First-principles data

ilmenite TiSnO3 by r²SCAN+rVV10 => computed energy gap 1.23 eV [observed: band gap = 1.82 eV (powder, diffuse reflectance)]
α-ZnMoO4, gallium at the zinc position (Ga_Zn) by the study of a defect in HSE06 (with r²SCAN's lattice and size correction) => HSE06 donor charge transition level below the conduction band minimum 0.81 eV, HSE06 defect acceptor level above the VBM 5.24 eV, deepest defect energy level above the VBM or below the CBM, whichever is closer (DFT-HSE06) 0.81 eV
Mg2HgS3 (Cmc21) by hybrid DFT (HSE06) => computed energy gap 2.98 eV
rock-salt ZnO (Fm-3m), interstitial H by the study of a defect in HSE06 (with r²SCAN's lattice and size correction) => formation energy of interstitial H⁺ at the valence band maximum (HSE06, relative to H2 gas) -0.47 eV
YSbSe3 (P21/m) by HSE06+D3 => average volume per atom 26.7 A^3/atom
Ba5O4 (I4/m), (001) surface by DFT (r2SCAN) => E_surf 0.26 J m⁻²
ordered Mg0.5Zn0.5SiAs2 (#82) by r²SCAN+rVV10 => ΔEf -0.32 eV atom⁻¹
Cd15NiSi16N32 (#1) by DFT (r2SCAN) => ΔEf -0.72 eV atom⁻¹
Gd3MgN (#221), neutral vacancy on the nitrogen sublattice (V_N), N-rich by r²SCAN+rVV10 => formation energy 4.10 eV
Ca2Cu2Si (100) surface (#15) by DFT (r2SCAN) => E_vac − EF 2.44 eV
Tl3HCl4 (Pmn21) by DFT (r2SCAN) => density 4.76 g/cm³, energy above the convex hull of competing phases 52 meV atom⁻¹, cohesive energy Ec 2.69 eV atom⁻¹
Pd5InAs (#123) by DFT (r2SCAN) => average volume per atom 16.2 A^3/atom